compound, space group, system, functional, remark, maximum zone-center phonon frequency (no LO-TO splitting) [cm^-1], expt.
cubic SrTiO3, Pm-3m, +3% uniaxial strain along [001], rigid-ion Morse (force field), without LO-TO splitting, 694, "unstrained SrTiO3 (cubic perovskite, Pm-3m): highest zone-centre phonon 544 cm⁻¹ (single crystal, 300 K, infrared ellipsometry)"
monoclinic ordered Zr0.25Ti0.75Si, Pm, -, PET-MAD-S 1.6 (machine-learned potential), without LO-TO splitting, 436, -
orthorhombic Cd3CTe, Pmmm, -, SevenNet-l3i5 (machine-learned potential), without LO-TO splitting, 574, -
rhombohedral B6N5P, R3, "biaxial ε∥ = -3.6%, (0001) plane", PBEsol, without LO-TO splitting, 1172, -
orthorhombic ordered Ta0.25Nb0.75Sb, Pmm2, -, PBE, without LO-TO splitting, 230, -
rutile tin(IV) oxide, -, +3% uniaxial strain parallel to [001], rigid-ion Morse (force field), without LO-TO splitting, 852, "unstrained SnO2 (rutile, P42/mnm): highest zone-centre phonon 782 cm⁻¹ (single crystal, B2g, Raman active)"
GeBi2Te4, -, 2D form, PET-MAD-S 1.6 (machine-learned potential), without LO-TO splitting, 164, -
α-dilithium oxide, -, "biaxial ε∥ = -1%, (111) plane", r2SCAN, without LO-TO splitting, 556, "unstrained Li2O (antifluorite, Fm-3m): highest zone-centre phonon 520 cm⁻¹ (powder, Raman spectroscopy)"
Sn2PtS4Se2, -, "2D form, in-plane strain: -0.8%, biaxial", PBE, without LO-TO splitting, 318, -
Co2PtNi, Cmmm, -, EAM (force field), without LO-TO splitting, 284, -
cubic LiRuIn2, Fm-3m, -, PBE, without LO-TO splitting, 328, -
rhombohedral PbZnSSe, R3m, with the lattice vectors of PbCdSSe, PET-OMat-S (machine-learned potential), without LO-TO splitting, 256, -
Mo4Se5Te3, Pm, -0.5% biaxial strain in the (001) plane, r2SCAN+D3(BJ)-ATM, without LO-TO splitting, 337, -
trigonal PbSn2Se3, P-3m1, -1.5% uniaxial strain parallel to [0001], PBEsol, without LO-TO splitting, 158, -
ordered InTe0.5Se0.5, -, "2D form, in-plane strain: +1.5%, biaxial", r2SCAN+SOC, without LO-TO splitting, 206, -
tetragonal Cs2AuAlI6, P4/mmm, -, MACE-MPA-0 (machine-learned potential), without LO-TO splitting, 268, -